First-principles data

* CuRhSe4 (P21/c): DFT-r2SCAN ΔE<sub>f</sub> -0.3 eV/atom
* CaAuN (P4<sub>2</sub>/mmc): DFT-r2SCAN ΔE<sub>f</sub> -0.5 eV/atom
* Mn<sub>3</sub>Te<sub>4</sub> (Fd-3m): DFT-r2SCAN density ρ 5.64 g cm⁻³, cohesive energy per atom 3.15 eV/atom, density of states at the Fermi level 0.417 per eV per atom
* NaHS (P21/m): r2SCAN+rVV10 total magnetic moment per atom 0.0 μB/atom
* spinel MnO<sub>2</sub>: r2SCANh atomic volume 11 Å^3/atom; vs experiment: MnO2 (P42/mnm): volume 9.26 Å³/atom (diffraction)
* LaFeSbO<sub>6</sub> (P1): DFT-r2SCAN total magnetic moment per atom 0.0 μB/atom
* RbOH·2H<sub>2</sub>O (I4mm): r2SCAN+rVV10 density ρ 2.72 g cm⁻³, formation energy with respect to competing phases 15 meV/atom, cohesive energy per atom 3.58 eV/atom
* NbBe2C2 (P-3m1): DFT-r2SCAN ΔE<sub>f</sub> -0.4 eV/atom
* CsH (Cmcm): DFT-HSE06 theoretical band gap 3.5 eV; vs experiment: CsH (Fm-3m): band gap 4.4 eV (at zero pressure)
* Hf<sub>6</sub>Co<sub>16</sub>Si<sub>7</sub> (Fm-3m): DFT-r2SCAN total magnetic moment per atom 0.0 μB/atom
* GdIr4B (P6/mmm): DFT-r2SCAN total magnetic moment per atom 1.2 μB/atom
* PdIF (Pca2<sub>1</sub>): r2SCAN+rVV10 atomic volume 21 Å^3/atom
* HgCo(SeCN)<sub>4</sub> (I-4): DFT-r2SCAN atomic volume 22 Å^3/atom; vs experiment: volume 21.00 Å³/atom (213 K, diffraction)
* KCu<sub>2</sub>TaS<sub>4</sub> (Ama2): DFT-r2SCAN density ρ 4.17 g cm⁻³, formation energy with respect to competing phases -6 meV/atom, cohesive energy per atom 4.56 eV/atom
* InGeTe3 (P-31m): r2SCAN+rVV10 atomic volume 32 Å^3/atom
* La<sub>4</sub>Mn<sub>2</sub>P<sub>2</sub>O<sub>5</sub> (P-4m2): DFT-r2SCAN atomic volume 18 Å^3/atom